First-principles data

Q: What does r2SCAN give for Ba₃CoO₄ in R-3c, no. 167?
A: The mean atomic volume is 18.6 A^3/atom.

Task: estimate the r2SCAN result for AgCdF₅ in P-1, no. 2.
Answer: mean atomic volume 15.7 A^3/atom

Task: estimate the r2SCAN+rVV10 result for aluminium trifluoride (AlF₃) in Pm-3m, no. 221.
Answer: mean atomic volume 11.6 A^3/atom
When AlF3 (R-3c) is measured, the volume is 10.92 Å³/atom (diffraction).

Task: estimate the PBE result for NaSr₄B₃N₆ in Im-3m, no. 229.
Answer: mean atomic volume 15.6 A^3/atom
Measurements on it find a volume of 15.48 Å³/atom (diffraction).

Task: estimate the r2SCAN result for LiBeSb in F-43m.
Answer: mean atomic volume 18.3 A^3/atom
Measurements on LiBeSb (P63mc) find a volume of 16.78 Å³/atom (diffraction).

Q: What does r2SCAN+rVV10 give for Co9Se8 in Fm-3m?
A: The mean atomic volume is 16.2 A^3/atom.

Task: estimate the r2SCAN result for NaFeS₂ in P2₁/c, no. 14.
Answer: mean atomic volume 22.1 A^3/atom
Measurements on NaFeS2 (I222) find a volume of 22.84 Å³/atom (diffraction).

Q: What does r2SCAN+rVV10 give for tetradymite (Bi2Te2S) in R-3m?
A: The mean atomic volume is 31.9 A^3/atom.
In experiments on Bi2Te2S (R-3m), the volume is 32.29 Å³/atom (diffraction).